Calculations on In5P4Sb (space group Imm2) with PET-MAD-S 1.6 (machine-learned potential) (remark: without LO-TO splitting) yield a highest optical phonon frequency at Γ of 328 cm^-1.
With DFT (PBEsol), we obtain for a freestanding sheet of WTeS a minimum optical phonon frequency ω_min at the Γ point (imaginary modes negative) of 88.88 cm^-1.
Calculations on h-BN (space group P63/mmc) (+3% biaxial strain in the (0001) plane, other dimensions held) with HSE06@PBE yield a theoretical minimum vertical band gap of 4.575 eV. Experiment gives BN (hexagonal layered, P63/mmc) a smallest direct gap of 6.36 eV (film, 300 K, photocurrent excitation spectroscopy).
Calculations on Sr2HfRuO6 (space group C2/m) with MACE-MPA-0 (machine-learned potential) yield a G_VRH of 53.54 GPa, a Young's modulus E in the Hill approximation of 144.2 GPa, a VRH Poisson's ratio of 0.347, an isotropic aggregate VP of 5.755 km s⁻¹, a polycrystalline shear wave velocity of 2.787 km s⁻¹ and a Debye temperature from elastic wave velocities of 393.9 K.